DFT results

With DFT-HSE06, we obtain for Sn2SeTe (R-3m) (on the lattice of Pb2SeTe) a calculated bandgap of 0.3 eV.
Calculations on TiTaCo2Si2 (Amm2) (-3.6% biaxial strain in the (010) plane) with r2SCAN+SOC yield a density of states within about 0.2 eV of the Fermi energy of 0.762 states/eV per atom, an energy relative to the unstrained structure of 13.24 meV/atom and an average in-plane stress (σxx + σyy)/2 (tensile > 0) of -3.401 GPa.
Calculations on MnGa4 (Im-3m) (-1% biaxial strain in the (001) plane) with HISS yield a density of states within about 0.4 eV of the Fermi energy of 0.253 states/eV per atom, a largest atomic spin magnetic moment of 3.305 μ_B, an energy relative to the unstrained structure of 1.160 meV/atom and an average in-plane stress (σxx + σyy)/2 (tensile > 0) of -1.201 GPa. As measured, MnGa4 (Im-3m) has an ordered moment of 0.8 μB (for Mn, at 1.5 K, by neutron powder diffraction, on a polycrystal).
With DFT-HSE06, we obtain for L21 TiCo2Ge (in the TiCo2Si lattice) (remark: without LO-TO splitting) a highest optical phonon frequency at Γ of 282 1/cm.
Calculations on RuAl2 (Fddd) (+1% biaxial strain in the (100) plane) with DFT-r2SCAN yield an average volume per atom of 14 Å³/atom.
With DFT-PBEsol, we obtain for ordered Zn0.5Cd0.5At2 (I-4, no. 82) (SL with (m, n) = (1, 1)) a conduction-band effective mass of 0.16 m0.
With DFT-r2SCAN, we obtain for MgAuSb (F-43m) a density of states within about 0.2 eV of the Fermi energy of 0.139 states/eV per atom, a polarization-averaged intraband plasma energy of 2.459 eV and a ⟨ρλ⟩ (orientational average) of 53.14 10⁻¹⁶ Ω m².
Calculations on Cs4TlCl5 (I4, no. 79) (+1.2% strain applied along the [100] axis) with DFT (LDA) yield an energy relative to the unstrained structure of 0.405 meV/atom and a tension-positive uniaxial stress of 0.303 GPa.
Calculations on Al3N2P (P3m1, no. 156) with revTPSS yield a density of states within about 0.4 eV of the Fermi energy of 0.061 states/eV per atom.
With DFT-PBEsol, we obtain for YAgTe2 (P2/m, no. 10) a compression modulus of 40 GPa.
Calculations on Ti4WRu3 (P4/mmm, no. 123) (in the Ti4WCo3 lattice) with DFT (LDA) (remark: doubtful) yield a density of states within about 0.2 eV of the Fermi energy of 0.573 states/eV per atom.
With SevenNet-0 (machine-learned potential), we obtain for Ba3LaO4 (C2/m, no. 12) ((001) plane strained biaxially by -1.5%) a lowest zone-center optical phonon frequency (negative if imaginary) of 55.65 1/cm.
Calculations on ordered Mg0.25Zn0.75O (P-4m2, no. 115) with PBE0 yield a calculated bandgap of 3.6 eV. When Mg0.25Zn0.75O (alloy, wurtzite, P63mc) is measured, the band gap is 3.8 eV (film, 300 K, optical absorption).
With SOGGA, we obtain for Ti3Zn2Cd (Cmmm, no. 65) (in the Ti3Zn2Ga lattice) a density of states within about 0.2 eV of the Fermi energy of 1.123 states/eV per atom and a largest atomic spin magnetic moment of 0.000 μ_B.
With N12-SX, we obtain for GaAlNAs (P2221, no. 17) ((010) plane strained biaxially by +1%) (remark: doubtful: the average over energy may be far from the value at the Fermi level itself, and can even change the other way) a density of states within about 0.2 eV of the Fermi energy of 0.062 states/eV per atom.
With BEEF-vdW, we obtain for CaCd3Zn (I4mm, no. 107) an average volume per atom of 25 Å³/atom.
With DD-RSH-CAM, we obtain for lithium peroxide (LiO) (P42/mnm, no. 136) (P = 10 GPa) a calculated bandgap of 8.9 eV. Experimentally, LiO (P63/mmc) at ambient pressure has an optical gap of 3.0 eV (powder, 295 K, UV/Vis diffuse reflectance).
Calculations on AgCuHgPbSe4 (I-4, no. 82) with DFT-PBEsol (remark: metallic, and in good metals electrons carry most of the heat; the lattice part leaves out scattering by electrons, so may be too high) yield a lowest zone-center optical phonon frequency (negative if imaginary) of 30.05 1/cm, an orientation-averaged phonon thermal conductivity at room temperature of 1.259 W/m·K, a lattice thermal conductivity perpendicular to the c axis at room temperature of 1.347 W/m·K, a phonon thermal conductivity along the c-axis at room temperature of 1.083 W/m·K and an isotropic average of the lattice thermal conductivity tensor at room temperature in the absence of isotopic disorder of 1.261 W/m·K.
Calculations on In3GaAs3Sb (Pm, no. 6) with r2SCAN+SOC yield an average volume per atom of 29 Å³/atom.
Calculations on MgBe2S3 (Cc, no. 9) with DFT-r2SCAN yield an average volume per atom of 17 Å³/atom.
With PBEsol+DMFT, we obtain for La2Co4Bi3As (Amm2, no. 38) a largest paramagnetic-state d-shell local moment at long times of 0.619 μ_B, a highest instantaneous on-site magnetic moment of the d electrons of 1.499 μ_B and a quasiparticle mass enhancement factor m*/mb of 1.925.
With DFT-PBEsol, we obtain for Mg4Bi2AsPO12 (Amm2, no. 38) a formation energy of -2.1 eV per atom.
Calculations on Be2TeO (P-4m2, no. 115) with DFT-HSE06 (remark: doubtful: it includes the strain energy of another functional's geometry) yield a formation energy referenced to the F-43m phases of BeTe and BeO of 756.7 meV/atom.
With DFT-PBEsol, we obtain for BaCuInSn2 (Imm2) a formation energy of -0.4 eV per atom.